First-principles data

MoTaCN [P31m] by DFT (r2SCAN) → calculated band gap 0.00 eV
LaNi₂Ge₂ [I4/mmm] by optB88-vdW → calculated band gap 0.00 eV; vs experiment: band gap 0 eV (a metal, no gap)
CaYNO [P4/mmm] by BLYP → calculated band gap 0.89 eV
AgSeO3 [P21/m], +4.5% biaxial strain in the (001) plane, other dimensions held by hybrid DFT (HSE06) (remark: doubtful: two programs disagree under PBEsol) → calculated band gap 2.24 eV